| Compound | Symmetry | System | Theory | Remark | Result | measured |
|---|---|---|---|---|---|---|
| PbZnSeTe | #160 | nanosheet, 2L | PBE+D3(BJ) | doubtful | E_vac − E_VBM 5.36 eV | - |
| r-boron nitride | #160 | nanosheet, layer number N = 1 | rev-vdW-DF2 | - | E_vac − E_VBM 5.98 eV | - |
| orthorhombic barium chloride (010) surface | - | slab thickness = 9.4 Å | r²SCAN | - | average nearest-neighbor distance 3.042 Å; distance between the top and bottom atomic planes of the slab 7.989 Å; minimum nearest-neighbour distance 2.979 Å | - |
| TiNbC (11-20) surface | #156 | slab thickness = 6.1 Å | r²SCAN | - | specific surface energy 2.96 J m-2 | - |
| IrCo2NiAl4 | #25 | - | r²SCAN | - | electronic DOS in a window of about ±0.4 eV centered on the Fermi energy 0.291 states/eV per atom; spin polarization near EF 27.56 %; maximum spin magnetic moment on a single atom 0.883 Bohr magnetons | - |
| SnSi2Ge3 (100) surface | #119 | d_slab = 6.1 Å, hydrogen termination | GGA-PBE | doubtful: it includes the strain energy of another functional's geometry | surface formation energy with respect to the bulk and H2 molecules 0.271 J m-2 | - |
| In3AsSb2 (11-20) surface | #156 | slab thickness = 6.8 Å | LDA | - | electron affinity (EA) 4.57 eV | - |
| rutile TiO2 | P42/mnm | F substituting for O, under -1.2% of biaxial strain in the (001) plane, 1 in 16 | GGA-PBEsol | - | energy of substitution -0.35 eV | - |
| TaSn3Se8 | #12 | nanosheet, 2L | optB86b-vdW | doubtful | electronic DOS in a window of about ±0.2 eV centered on the Fermi energy 0.243 states/eV per atom | - |
| ordered In0.5Ga0.5P | #156 | neutral Ga-on-In antisite, relative to the pure elements, supercell of 36 atoms | PBEsol+D3(BJ) | doubtful: it includes the strain energy of another functional's geometry | formation energy E_f -0.31 eV | - |
| In3NPSb (11-20) surface | #156 | slab thickness = 6.1 Å | GGA-PBEsol | - | electron affinity (EA) 4.55 eV | - |
| TiN (titanium nitride) | #194 | neutral N vacancy, 48 atoms/cell | GGA-PBEsol | - | electronic DOS in a window of about ±0.4 eV centered on the Fermi energy 0.383 states/eV per atom | - |
| C15 LuFe2 | Fd-3m | Sc substituting for Lu, 25% Sc | GGA-PBEsol | - | electronic DOS in a window of about ±0.4 eV centered on the Fermi energy 0.913 states/eV per atom; spin polarization near EF -1.37 %; net magnetic moment of the simulation cell (spin only) 11.71 Bohr magnetons; maximum spin magnetic moment on a single atom 1.759 Bohr magnetons | - |
| CdAl2S4 | I41/amd | - | PBE0@PBE | - | calculated width of the largest electronic gap close to EF 4.222 eV; calculated energy gap between occupied and unoccupied states 4.222 eV | CdAl2S4 (I-4): band gap = 3.82 eV (single crystal, 295 K, transmittance and reflectance) |
| VNbO4 | I41md | (110) surface, 4.7 Å film | HSE | doubtful: this k-mesh is coarse for a metal | E_vac − E_VBM 6.90 eV | - |
| Sn2BiNbO6 | #146 | - | LDA | - | calculated minimum direct energy gap 2.351 eV | - |